GGA-PBEsol run on CdMoN2 (No. 186), constrained to the ZnMoN2 lattice finished: reflectance at 589 nm = 40.79 %, refractive index at 589 nm = 4.078, extinction coefficient at 589 nm = 1.328, refractive index at 193 nm = 2.560, extinction coefficient at 193 nm = 2.270
LAK run on CrIr3 (No. 221) finished: density of states within about 0.2 eV of the Fermi level = 0.662 states/eV per atom, mean Fermi velocity = 5.857 10⁵ m/s, spin polarisation near the Fermi level = 42.84 %, largest spin moment on one atom = 2.741 μB
GGA-PBEsol run on Bi2GeN2O2 (No. 164) finished: volume = 17.1 Å³/atom
PET-OMat-S (machine-learned potential) run on Y3Sb2Bi (No. 164) finished: lowest optical phonon at the zone centre (negative if imaginary) = 38.26 cm⁻¹
OFR2 run on Ta4PtCu3Al4 (Amm2), at 10 GPa finished: density of states within about 0.4 eV of the Fermi level = 0.588 states/eV per atom
HSE run on Hf2MoSe6 (No. 12) (remark: doubtful: it includes the strain energy of another functional's geometry) finished: formation energy = -1.13 eV/atom
PET-OMat-S (machine-learned potential) run on Ca2Au4GaGe3 (P-4m2), +0.5% uniaxial strain along [001] finished: volume = 21.1 Å³/atom
GGA-PBEsol run on Ag2Zn2AlGaSe6 (No. 1), under uniaxial strain of -4.5% in the [010] direction finished: volume = 23.2 Å³/atom
GGA-PBEsol run on FeCo3 (P-6m2) finished: formation energy = 0.05 eV/atom
DFT-LDA run on Al3N2As (No. 119), under biaxial strain of +1.5% in the (001) plane, other dimensions fixed finished: theoretical band gap = 0.00 eV
GGA-PBEsol run on MgPbSSe (No. 187), under biaxial strain of +1.6% in the (0001) plane, other dimensions fixed finished: energy relative to the unstrained cell = 4.531 meV/atom, mean in-plane stress, positive in tension = 1.968 GPa
r²SCAN run on Ti4GeC2P (P-6m2), +0.5% uniaxial strain along [11-20] finished: volume = 13.0 Å³/atom
r²SCAN run on Ba2Ag4In3Ga (P-4m2) finished: lattice constant a = 4.800 Å, lattice constant c = 11.39 Å, density = 7.087 g/cm³, mean distance to the nearest neighbour = 2.966 Å, shortest distance from Ba to its first shell of neighbours = 3.662 Å, longest distance from Ba to its first shell of neighbours = 3.760 Å
HSE run on HgS (R3m) (remark: doubtful: it includes the strain energy of another functional's geometry) finished: formation energy = -0.21 eV/atom; vs measured: HgS (phase not stated): formation enthalpy -58.2 kJ/mol (298 K)
r²SCAN run on Cu2Ag7 (No. 162), under 3 GPa finished: density of states within about 0.2 eV of the Fermi level = 0.227 states/eV per atom
r²SCAN run on Cs2SeS2 (No. 36) finished: formation energy = -1.00 eV/atom
AM05 run on TaAu2 (No. 71) finished: density of states within about 0.2 eV of the Fermi level = 0.433 states/eV per atom, mean Fermi velocity = 4.519 10⁵ m/s
r²SCAN run on PbTiAs2O8 (C2/m), +3% biaxial strain in the (010) plane finished: energy relative to the unstrained cell = 6.709 meV/atom, mean in-plane stress, positive in tension = 2.778 GPa
SevenNet-0 (machine-learned potential) run on MgHfSi2O7 (No. 5) finished: shear modulus (Hill average) = 62.69 GPa, Young's modulus (Hill average) = 163.8 GPa, Poisson's ratio (Hill average) = 0.306, longitudinal speed of sound in a polycrystal = 6.866 km/s, transverse speed of sound in a polycrystal = 3.627 km/s, elastic Debye temperature = 531.0 K
r²SCAN run on CaZnGe (P63/mmc) finished: formation energy = -0.62 eV/atom
evGW@r2SCAN run on CS2 (carbon disulfide) (No. 64) finished: theoretical band gap = 6.94 eV
GW (G₀W₀@HSE06) run on Rb2CsNbO4 (No. 121), +3% shear deformation between [001] and [100] finished: theoretical smallest direct gap = 5.649 eV
r²SCAN run on Ta6GaAl (P-6m2) finished: density of states within about 0.2 eV of the Fermi level = 1.252 states/eV per atom
GW (G₀W₀@HSE06) run on Y2ScAlO6 (No. 148) finished: theoretical smallest direct gap = 6.844 eV, median energy of the optical transitions = 11.20 eV
HSE run on Ta3Ti3WIr5 (Cmm2) finished: density of states within about 0.4 eV of the Fermi level = 0.409 states/eV per atom
HSE run on Na2Al2As3 (No. 14) finished: lattice constant a = 13.12 Å, lattice constant b = 6.723 Å, lattice constant c = 14.47 Å, density = 3.379 g/cm³, mean distance to the nearest neighbour = 2.607 Å, β of the conventional cell = 90.36 °; vs measured: a = 13.114, b = 6.71, c = 14.448 Å (diffraction structure determination, on the paper's own axes)
r²SCAN run on Mn2Ir5Rh5 (Pmmm) finished: net magnetic moment = 0.36 μB/atom
HSE run on V2MoSe6 (No. 187), under uniaxial strain of +1% in the [11-20] direction finished: largest spin moment on one atom = 1.283 μB
optB88-vdW run on orthorhombic copper germanate (remark: doubtful: the run may have ended in a false, metastable or unconverged electronic or spin state) finished: net magnetic moment = 0.00 μB/atom
TPSSh run on Cd5ZnS2Te4 (Cm) finished: theoretical band gap = 1.28 eV
MS2 run on Sb4SiSe8 (No. 216) finished: theoretical band gap = 0.72 eV
r²SCAN run on Al4GaP5 (I-4), on the lattice of Al4GaAs5 finished: elastic Debye temperature = 517.4 K